DFT results

Formula  Space group  System  Functional  Remark  Result  experiment
CsAg<sub>2</sub>F<sub>7</sub>  Pmc2<sub>1</sub>  -  r2SCAN  -  first-step weight loss due to F<sub>2</sub> release 2.0 %  -
Sb2O3  Fd-3m  -  PBE  -  volume 19.4 Å3/atom  volume 17.10 Å³/atom (diffraction)
Ag<sub>2</sub>CdSe<sub>2</sub>  P-3m1  -  r2SCAN+rVV10  -  mass per unit volume 7.44 g/cc; crystal binding energy relative to isolated atoms 2.92 eV per atom; electronic DOS g(E<sub>F</sub>) 0.013 per eV per atom  -
NaYMo2O8  P422  -  r2SCAN  -  shear elastic modulus 37 GPa; tensile modulus 96 GPa  -
Li<sub>2</sub>Mg<sub>5</sub>Ni<sub>3</sub>O<sub>10</sub>  P-1  compare: mixture  LDA against the same mixture  -  E(compound) − E(competing-phase mixture) in DFT-LDA 27 meV per atom  -
kieserite (MgSO<sub>4</sub>·H<sub>2</sub>O)  -  -  r2SCAN  -  bulk modulus 58 GPa  bulk modulus 48.1 GPa (high-pressure XRD)
CmBO<sub>3</sub>  P2<sub>1</sub>  -  r2SCAN  -  mass per unit volume 8.24 g/cc; formation energy ΔE<sub>cp</sub> relative to the most competing phases 21 meV per atom; crystal binding energy relative to isolated atoms 6.87 eV per atom  -
GdFeO3-type bismuth manganite  -  -  r2SCAN  the magnetic order is undecided  magnetization M 0.80 μB/atom  BiMnO3 (perovskite): saturation moment per atom 0.72 μB